Computed values

When a neutral Ni-on-B antisite in HfNi2B2 (I4/mmm) (25-atom cell, from the pure elements) is calculated with r²SCAN, the defect formation energy is 1.93 eV.
When BN (P-6m2) is calculated with HSE06, the theoretical band-gap energy is 5.68 eV. In the lab, it shows an optical gap of 6.04 eV (deep-UV cryogenic micro-photoluminescence of the exciton).
We ran TASK on FeGe5N6O3 (No. 1) (pair in the far arrangement) and found that its M_tot per cell is 8 μB and its highest spin moment of any atom is 3.828 μB.
We ran PET-OMat-S (machine-learned potential) on Ti2V3Si4 (P21/c) and found that its mean atomic volume is 13.9 Å^3/atom.
When neutral interstitial H (H_{i}) in SnPt6Nb (No. 123) (32-atom simulation cell, with respect to the elemental phases) is calculated with r²SCAN, the defect formation energy is 1.04 eV.
When Au substituting for Zn (Au_{Zn}) (site 1 of 2) in ordered Cd0.4Zn0.6Se (No. 119) (substituted fraction x = 1/9) is calculated with PET-MAD-S 1.6 (machine-learned potential), the ΔE_sub is 2.46 eV.
When a (110)-cut slab of MgCa4Sr (around 8 Å in thickness, indices relative to the ordered structure's axes) is calculated with r²SCAN, the electronic DOS in a window of about ±0.2 eV centered on the Fermi energy is 1.057 states/eV per atom.
We ran r2SCAN+D3(BJ) on Nb3W9S16Cl2Te6 (Cm) (far pair) (remark: doubtful: the cells may differ in a second way, such as a distortion that only some of them made, so their differences needn't come from the stated change) and found that its energy of the pair relative to the two isolated defects is -1.052 eV.